{"formula": "orthorhombic Cs4GaVAs4", "sg": "I222, no. 23", "case": "-3.6% biaxial strain in the (010) plane, other dimensions held", "xc": "DFT (PBEsol)", "remark": "doubtful: the gap is so narrow that the bands may be crossed or inverted", "theoretical minimum vertical band gap [eV]": 0.080}
{"formula": "rock-salt silver chloride", "case": "-1.5% uniaxial strain along [110]", "xc": "DFT (PBEsol)", "mean atomic volume [Å3/atom]": 20.1, "measured": "unstrained AgCl (Fm-3m): volume = 21.33 Å³/atom (diffraction)"}
{"formula": "B2NSb", "sg": "P3m1", "xc": "PET-OMat-S (machine-learned potential)", "ΔE_f [eV/atom]": 0.77}
{"formula": "tetragonal Tl-2201", "sg": "I4/mmm, no. 139", "xc": "SCAN", "theoretical E_gap [eV]": 0.00}
{"formula": "monoclinic ordered Na0.5Li0.5YSe2", "sg": "Cm, no. 8", "xc": "mBJ", "orientationally averaged effective hole mass (harmonic average) [m_0]": 0.564}
{"formula": "Rb2MnTe2", "sg": "Ibam", "case": "+1.5% shear strain between [001] and [100]", "xc": "DFT (PBEsol)", "remark": "doubtful", "m_e* [m_0]": 4.99}
{"formula": "trigonal In2B2N3P", "sg": "P3m1, no. 156", "xc": "PBE+D3(BJ)", "density [g/cc]": 5.129, "average nearest-neighbor distance ⟨d_NN⟩ [angstrom]": 2.002, "a-axis length [angstrom]": 2.700, "c-axis lattice parameter [angstrom]": 16.63, "d_avg (In site to first-shell neighbours) [angstrom]": 2.684}
{"formula": "cubic ThNi2", "sg": "Fd-3m, no. 227", "case": "on the lattice of ThIr2", "xc": "DFT (PBEsol)", "theoretical E_gap [eV]": 0.00}
{"formula": "trigonal VW2PtS8", "sg": "P3m1, no. 156", "case": "at 1 GPa", "xc": "PBE+D3(BJ)", "mean atomic volume [Å3/atom]": 17.0}
{"formula": "orthorhombic ordered MoS1.5Te0.5", "sg": "Imm2, no. 44", "xc": "PBE+D3(BJ)", "mean atomic volume [Å3/atom]": 19.2}
{"formula": "orthorhombic ordered Ta0.5Nb0.5P", "sg": "Imm2, no. 44", "case": "-0.5% biaxial strain in the (010) plane", "xc": "DFT (PBEsol)", "E_strained − E_unstrained [meV atom⁻¹]": 0.853, "average of the two in-plane principal stresses (tension taken as positive) [GPa]": -1.743}
{"formula": "CoCu", "sg": "Fd-3m", "xc": "DFT (PBEsol)", "ΔE_f [eV/atom]": 0.14}
{"formula": "trigonal LiAgGa2O4", "sg": "P3m1, no. 156", "case": "+2.4% uniaxial strain along [0001], other dimensions held", "xc": "DFT (PBEsol)", "average nearest-neighbor distance ⟨d_NN⟩ [angstrom]": 1.893, "shortest Li–neighbor distance in the first coordination shell [angstrom]": 1.915, "d_max from Li to its first coordination shell [angstrom]": 2.160}
{"formula": "rhombohedral TaZrSi2", "sg": "R-3m, no. 166", "xc": "r2SCAN meta-GGA", "remark": "doubtful: it includes the strain energy of another functional's geometry", "ΔE_f [eV/atom]": -0.41}
{"formula": "hexagonal Zn3SeTe2", "sg": "P6_3mc, no. 186", "xc": "Stillinger-Weber (force field)", "remark": "without LO-TO splitting", "highest optical phonon frequency at Γ [cm⁻¹]": 310}
{"formula": "InGa3Se3S", "sg": "P3m1", "case": "at 1.5 GPa", "xc": "r2SCAN+D3(BJ)", "orientationally averaged effective hole mass (harmonic average) [m_0]": 0.282}